Simulation summary

1. Sc-Pt-Sn compound ScPtSn (F-43m, no. 216): PET-MAD-S 1.6 (machine-learned potential) average volume per atom 21.7 Å3/atom; vs measured: ScPtSn (P-62c): volume 19.13 Å³/atom (diffraction)
2. HfZr<sub>2</sub>O<sub>6</sub> (hafnium zirconium oxide) (Cm, no. 8): MACE-MPA-0 (machine-learned potential) average volume per atom 14.1 Å3/atom
3. InGa<sub>3</sub>P<sub>3</sub>As (R3m, no. 160): HISS average volume per atom 21.8 Å3/atom
4. H<sub>2</sub>Cd<sub>2</sub>O<sub>3</sub> (P-3m1, no. 164): vdW-DF-cx average volume per atom 11.1 Å3/atom
5. Mo<sub>2</sub>GaC MAX phase, -2% [1-100] uniaxial strain: AM05 average volume per atom 12.8 Å3/atom
6. SrAs (strontium arsenide) (Immm, no. 71): PBEsol average volume per atom 31.8 Å3/atom
7. SrCuBi (P-6m2): PBEsol average volume per atom 27.2 Å3/atom
8. Mo-Ir-Rh compound Mo<sub>2</sub>IrRh (Cmmm, no. 65): MS-PBEl average volume per atom 14.5 Å3/atom
9. RbHgInF<sub>6</sub> (rubidium mercury indium fluoride) (P312, no. 149): SevenNet-0 (machine-learned potential) average volume per atom 20.7 Å3/atom
10. ordered Hf<sub>0.25</sub>Zr<sub>0.75</sub>Ge (Cm, no. 8): PET-OMAD-S (machine-learned potential) average volume per atom 18.2 Å3/atom
11. Mn-Rh-Al compound MnRh<sub>2</sub>Al<sub>3</sub> (P4/mmm, no. 123), (001) in-plane biaxial strain of -1.5%: r²SCAN average volume per atom 13.2 Å3/atom
12. MgZn3S3Te (P3m1): PET-MAD-S 1.6 (machine-learned potential) average volume per atom 22.5 Å3/atom
13. BaSr3O4 (Cmmm): rigid-ion Morse (force field) average volume per atom 17.9 Å3/atom
14. Ru<sub>4</sub>Al<sub>3</sub>Si (ruthenium aluminum silicide) (Pmmm, no. 47): PET-OMat-S (machine-learned potential) average volume per atom 13.3 Å3/atom
15. AgCu<sub>2</sub>AsTe<sub>4</sub> (I-42m, no. 121): HISS average volume per atom 27.9 Å3/atom
16. ScWO<sub>4</sub> (scandium tungsten oxide) (Cmmm, no. 65): TM average volume per atom 11.8 Å3/atom
17. scandium dioxide (C2/m, no. 12), -1.5% [100] uniaxial strain: PET-OMat-S+D3(BJ) (machine-learned potential) average volume per atom 10.6 Å3/atom
18. Ba<sub>4</sub>SeS<sub>2</sub>Te (Pmmm, no. 47), +1% [001] uniaxial strain: r²SCAN average volume per atom 37.1 Å3/atom
19. TaHf<sub>2</sub>S<sub>2</sub>Se<sub>4</sub> (P3m1, no. 156): vdW-DF3-opt1 average volume per atom 22.4 Å3/atom
20. Hf-Al compound Hf<sub>5</sub>Al (Cmmm, no. 65): r²SCAN-L average volume per atom 21.0 Å3/atom
21. TiGeO<sub>4</sub> (Cmmm, no. 65), +0.75% [001] uniaxial strain: PBEsol average volume per atom 10.0 Å3/atom
22. Al2In2PAsSb2 (Cm), -0.5% uniaxial strain along [100]: PBEsol average volume per atom 27.6 Å3/atom
23. tin monoarsenide (C2/m, no. 12): optB88-vdW average volume per atom 29.7 Å3/atom
24. Mg<sub>2</sub>CdHgTe<sub>4</sub> (magnesium cadmium mercury telluride) (P3m1, no. 156), (0001) in-plane biaxial strain of +2%: r²SCAN average volume per atom 35.5 Å3/atom